DFT results

2H-Si
functional: DFT-PBE
remark: without LO-TO splitting
highest-frequency Γ mode without LO–TO splitting: 497 1/cm
expt.: highest zone-centre phonon = 516 cm⁻¹ (4-layer polytype, powder, Raman at room temperature)

low cristobalite (SiO₂)
functional: non-SCC DFTB (tight binding)
total-energy difference E − E_P1: -24.94 meV atom⁻¹

orthorhombic ZnSiN₂, uniaxial strain ε = +0.5% along [100]
functional: HSE06@PBE
calculated bandgap: 4.9 eV

CoCu2Al3 (Fmm2)
functional: LAK
density of states within about 0.2 eV of the Fermi energy: 0.406 states/eV per atom

NaNiO₂ (Cmcm), spin-restricted
functional: PBE+U
remark: doubtful: it includes the strain energy of another functional's geometry
total energy minus that of the run with ferromagnetic starting moments: 1015 meV per Ni atom

BaSbCl (Cc)
functional: DFT-PBE
ρ: 4.280 g/cm3
conventional unit cell angle β: 118.6 degrees

Mo₃Al₈ (C2/m), -3% axial strain along [010] at fixed cross-section
functional: DFT (r2SCAN)
density of states within about 0.4 eV of the Fermi energy: 0.176 states/eV per atom
strain energy per atom: 12.20 meV atom⁻¹
uniaxial stress (+ tensile, − compressive): -8.870 GPa

SnPtS₄, sheet, both in-plane lattice constants changed by +1.2%
functional: HSE06@PBE
E_vac − E_CBM: 4.6 eV

Sr₃BAsO₃ (P6₃/mmc)
functional: DFT-PBE
ρ: 4.110 g/cm3
average nearest-neighbor distance: 2.073 angstrom
cell length a: 5.322 angstrom
length of lattice vector c: 13.07 angstrom
mean first-shell distance at the Sr site: 2.606 angstrom

thortveitite-type In₂Si₂O₇, (100) in-plane biaxial strain of +1.5%
functional: HSE06@PBE
calculated bandgap: 4.8 eV

In₃GaBr₃ (Pm-3m)
functional: PET-OMat-S (machine-learned potential)
volume: 31 Å3/atom

Ni₈GeSi₇ (Cm), -1.5% (001) biaxial strain, out-of-plane dimension fixed
functional: MACE-MPA-0 (machine-learned potential)
strain energy per atom: 6.074 meV atom⁻¹
mean biaxial stress (tension positive): -5.537 GPa